crystal	system	theory	calculated band gap [eV]	measured
A15 triniobium germanide	under biaxial strain of -1.5% in the (111) plane, other dimensions fixed	HSE06	0.00	unstrained Nb3Ge (Pm-3n): band gap 0 eV (a metal, no gap)